First-principles data

| crystal | space group | case | method | remark | result | experimental value |
|---|---|---|---|---|---|---|
| VMo₂Si₃C₆ | P3m1 | - | r²SCAN | - | near-Fermi-level density of states (DOS, window half-width ≈ 0.4 eV) 0.424 states/eV per atom | - |
| TiCo₂Pt intermetallic | P4/mmm | - | PBEsol+SOC | - | near-Fermi-level density of states (DOS, window half-width ≈ 0.4 eV) 1.015 states/eV per atom; largest local magnetic moment (spin contribution) 0.848 μB; magnitude of the largest atomic orbital magnetic moment 0.049 μB | - |
| Pt₅Pb intermetallic | Cmmm | - | PET-OMat-S (machine-learned potential) | - | average volume per atom 17 Å3/atom | - |
| PdRu intermetallic | P6̄m2 | superlattice, 3/3 stacking | HSE | - | theoretical bandgap energy 0.0 eV | - |
| rubidium neodymium sulfide (RbNdS₂) | R3̄m | - | PET-OMat-S (machine-learned potential) | - | average volume per atom 30 Å3/atom | volume 29.06 Å³/atom (293 K, diffraction) |
| Y₄PdPtAl₂ intermetallic | Pmm2 | superlattice, 1/1 stacking | PET-OMat-S (machine-learned potential) | - | formation energy -0.7 eV/atom | - |
| Sb₂S₂Te | - | isolated sheet | HSE06+D3 | - | electron affinity χ 4.7 eV | - |
| AgCuCdSnSe2S2 | C2 | 1 + 1 superlattice | r²SCAN | - | average volume per atom 24 Å3/atom | - |
| CaCoRuSiGe | P4mm | 1 + 1 superlattice | GGA-PBEsol | - | near-Fermi-level density of states (DOS, window half-width ≈ 0.4 eV) 0.680 states/eV per atom | - |
| Nb₂Cu intermetallic | I4/mcm | - | SevenNet-l3i5 (machine-learned potential) | - | average volume per atom 16 Å3/atom | - |
| RbHSO₃ | P1̄ | - | GGA-PBEsol | - | formation energy -1.5 eV/atom | - |
| Rb2ZrI6 | Fm-3m | - | GGA-PBEsol | doubtful | directionally averaged hole effective mass (harmonic mean) 0.780 mₑ | - |